First-principles data

[PBEsol] magnesium silicide Mg2Si (P4/nmm), (100) slab, film 6.2 angstroms in thickness (remark: doubtful): density of states within about 0.2 eV of the Fermi level = 0.614 states/eV per atom
[r2SCAN+D3(BJ)] Pt3Cu4Al (R3m), (11-20) surface, 6.8 Å film: surface energy = 2.18 J/m²
[BEEF-vdW] palladium bismuth arsenide Pd7BiAs2 (Fmmm), Ag substitutional on Pd (4-fold site), 1 out of 21 (remark: doubtful: it includes the strain energy of another functional's geometry): substitution energy = 0.89 eV
[r2SCAN] yttrium indium selenide YInSe2 (R3m), neutral interstitial O, 28-atom host supercell: largest shift of a host atom = 1.410 Å
[PBEsol] MgZr2N (R3m), (11-20) surface, 4.9 Å film: computed band gap = 0.00 eV
[HISS+SOC] (11-20)-oriented Cd1 Se2 Te1 Zn2 surface (P3m1), film 4.2 angstroms in thickness: computed smallest direct gap = 3.369 eV
[HSE06] C1 Ge6 Si3 (I-4m2), Sn substitutional on C, 1 out of 5: density of states within about 0.4 eV of the Fermi level = 0.013 states/eV per atom
[r2SCAN+D3(BJ)-ATM] Ca-Al-Sn compound Ca3Al4Sn2 (P31m), neutral Ca antisite on the Sn site, 54-atom host supercell: density of states within about 0.4 eV of the Fermi level = 0.336 states/eV per atom
[r2SCAN+rVV10] Br1 Cl1 Sn1 (Pnma), neutral native Cl interstitial, 24-atom host supercell (remark: doubtful): net spin moment of the cell = 0.333 μB, largest spin moment on one atom = 0.070 μB
[r2SCAN] Ta-Ir-Ga compound TaIr2Ga (P4/mmm): lattice constant a = 2.895 Å, lattice constant c = 7.062 Å
[PBEsol] La-Y-Pt compound La3YPt8 (Cm), Ba substitutional on La (next to 4 La and 12 Pt), 1 out of 9 (remark: doubtful: the average over energy may be far from the value at the Fermi level itself, and can even change the other way): density of states within about 0.4 eV of the Fermi level = 0.494 states/eV per atom
[LDA] Cl2 Mn1 O2 Sn2 (C2/m), isolated sheet, 1 monolayer (remark: not the ground state): electron affinity = 4.13 eV
[LDA] Mg-Ga-Sn compound Mg6GaSn (P4/mmm), Al substitutional on Sn, 1 out of 8: density of states within about 0.4 eV of the Fermi level = 0.338 states/eV per atom
[r2SCAN+D4] ceria (CeO2), (311) slab, film 9.8 angstroms in thickness: ionization energy = 5.47 eV; vs experimental value: CeO2 (Fm-3m): ionisation energy = 8.1 eV (film, (100) face, photoelectron spectroscopy)
[r2SCAN+D3(BJ)] 1T-SiTe2, Al substitutional on Si, 6.25% Al doping: density of states within about 0.4 eV of the Fermi level = 0.411 states/eV per atom
[PBEsol] (001)-oriented Cd3 Cl2 O2 surface (P21/c), film 6.0 angstroms in thickness: ionization energy = 6.55 eV
[r2SCAN] C2 Si1 Ti2 W1 (P3m1), neutral Si antisite on the W site (3-fold site), 48-atom host supercell: mean outward shift of the defect site's first shell of neighbours = -0.177 Å, largest shift of a host atom = 0.506 Å
[r2SCAN] ordered MoSe1.5Te0.5 (R3m), neutral Se vacancy (site 3 of 3), 24-atom cell, μ_i = μ_i(pure element) (remark: doubtful: it includes the strain energy of another functional's geometry): formation energy = 3.26 eV
[HSEsol] Ti-Nb-Ir compound Ti4Nb4Ir (I4/mmm), (100) slab, film 9.6 angstroms in thickness: computed band gap = 0.00 eV
[optB88-vdW] wurtz-stannite AgCd2GaS4, Co substitutional on Ga, 1 out of 4: net spin moment of the cell = 3.914 μB, largest spin moment on one atom = 2.411 μB
[HSE12] ordered Sc2Hf2.5Zr0.5Co2 (P1) (remark: doubtful: it includes the strain energy of another functional's geometry): energy of mixing from Sc2Zr3Co2 and Sc2Hf3Co2 in the C2/m structure = 0.947 meV/atom
[HISS] B2 K2 Se7 (P-1): computed widest gap near the Fermi level = 3.202 eV, computed gap between filled and empty levels = 3.202 eV
[HISS] Sc-Cu-Ga compound ScCu3Ga2 (P63/mmc), (10-10) slab, film 7.2 angstroms in thickness: computed band gap = 0.00 eV
[PET-MAD-S 1.6 (machine-learned potential)] Mg-Au-Ag-Al compound MgAu2AgAl2 (P-3m1): lowest optical phonon at the zone centre (negative if imaginary) = 55.77 cm⁻¹
[SCAN+rVV10] Y-Al compound Y3Al (Pm-3m): density of states within about 0.2 eV of the Fermi level = 1.180 states/eV per atom, mean Fermi velocity = 3.106 10⁵ m/s
[PBEsol] (010)-oriented ordered Ga0.2Al0.8As0.4Sb0.6 surface (Cm), film 6.3 angstroms in thickness (remark: doubtful: the gap is so narrow that the bands may be crossed or inverted): computed band gap = 0.05 eV
[r2SCAN] HfZrCS (P-6m2), neutral S vacancy (next to 6 Zr), 32-atom cell: density of states within about 0.4 eV of the Fermi level = 0.255 states/eV per atom
[WC] tin platinum oxide SnPtO4 (Cmmm): volume = 11.5 Å³ per atom
[PBEsol] Ti-Mo compound Ti2Mo (I4/mmm), (001) slab, film 18.9 angstroms in thickness: work function = 3.51 eV
[HSE06] Br4 Cs2 I2 Tc1 (I4/mmm), neutral Cs vacancy, 36-atom cell, μ_i = μ_i(pure element) (remark: doubtful: it includes the strain energy of another functional's geometry): formation energy = 3.89 eV
[r2SCAN+D3(BJ)] Hf2Sn3S10 (P-3m1): lattice constant a = 3.647 Å, lattice constant c = 29.62 Å
[r2SCAN] (100)-oriented Cl5 Cs2 Mo1 O1 surface (I4mm), film 7.2 angstroms in thickness: electron affinity = 4.30 eV